Computed values

Compound; Space group; System; experiment; Theory; Remark; Formation energy from the elements [eV per atom]
InGaNAs; P3m1, #156; -; -; DFT-r2SCAN; doubtful: it includes the strain energy of another functional's geometry; -0.19
intermetallic AuCu3Sn4; Cmce, #64; -; -; PW91; doubtful: it includes the strain energy of another functional's geometry; 0.04
intermetallic Li2ZrRh4Bi; R-3m, #166; -; -; LAK; -; -0.46
β-Ga2O3; C2/m; -; formation enthalpy -1089.1 kJ/mol (β, monoclinic); DFT-r2SCAN; doubtful: it includes the strain energy of another functional's geometry; -2.04
WSeS (tungsten sulfoselenide); -; two-dimensional structure; -; DFT-r2SCAN; doubtful: it includes the strain energy of another functional's geometry; -0.74
Ga2Al2As3P; Pm, #6; -; -; MACE-MPA-0 (machine-learned potential); -; -0.44
In4Al2PAs5; Cm, #8; -; -; PW91; doubtful: it includes the strain energy of another functional's geometry; -0.33
B2 AgSc; Pm-3m; -; formation enthalpy -52.5 kJ/mol; PET-MAD-S 1.6 (machine-learned potential); -; -0.27
SrCeO3; P3m1; -; SrCeO3 (Pnma): formation enthalpy -1687 kJ/mol, or -3.497 eV/atom (298.15 K, solution calorimetry in HCl + KI); SCAN; doubtful: it includes the strain energy of another functional's geometry; -3.45
CsCrAsPTe7; P1, #1; -; -; DFT (LDA); doubtful: it includes the strain energy of another functional's geometry; 0.01
BiInSb2Te6; Cm; -; -; PET-OMat-S (machine-learned potential); doubtful: it includes the strain energy of another functional's geometry; -0.16
ordered InTe0.75S0.25; -; two-dimensional structure; -; MACE-MPA-0 (machine-learned potential); -; -0.39
Ag2Au; C2/c; -; -; optB88-vdW; doubtful: it includes the strain energy of another functional's geometry; -0.05
MgZnSiO4; Imma, #74; -; -; DFT-r2SCAN; -; -2.64
ordered W0.5Mo0.5Te2; Cm, #8; -; -; AM05; doubtful: it includes the strain energy of another functional's geometry; -0.09
scandium indium aluminum nitride Sc2In3Al2N7; R3m, #160; -; -; PET-OMAD-S+D3(BJ) (machine-learned potential); -; -0.95